DFT results

r²SCAN predicts that Nb2Cu (space group P63/mmc) (at 5 GPa) has a lattice constant a of 4.464 Å, a lattice constant c of 5.401 Å, a density of 8.883 g/cm³, a mean distance to the nearest neighbour of 2.619 Å, a shortest distance from Cu to its first shell of neighbours of 2.578 Å and a longest distance from Cu to its first shell of neighbours of 2.910 Å. r²SCAN predicts that AlB2-type HfB₂ (uniaxially strained by +2% along [0001]) has a lattice constant a of 3.123 Å, a lattice constant c of 3.548 Å, a density of 11.09 g/cm³, a mean distance to the nearest neighbour of 2.045 Å, a shortest distance from B to its first shell of neighbours of 1.803 Å and a longest distance from B to its first shell of neighbours of 1.803 Å. Measurements on unstrained HfB2 (AlB2 type, P6/mmm) find a density of 11.2 g/cm³ (X-ray density). Measurements on unstrained HfB2 (P6/mmm) find a = 3.133, c = 3.463 Å (polycrystal, 91.4% dense, X-ray diffraction).